Calculated properties

crystal; space group; theory; result; measured
PtRhRu2; P4mm; r2SCAN meta-GGA; formation energy -0.01 eV per atom; -
rutile MgF2; -; PBE+D3(BJ); volume 11.2 Å^3/atom; volume 10.87 Å³/atom (diffraction)
AlCuAgTi; P4mm; EAM (force field); bulk modulus B 102 GPa; -
rock-salt SrSe; Fm-3m; PET-OMAD-S (machine-learned potential); bulk modulus B 40 GPa; bulk modulus 43 GPa (rock-salt)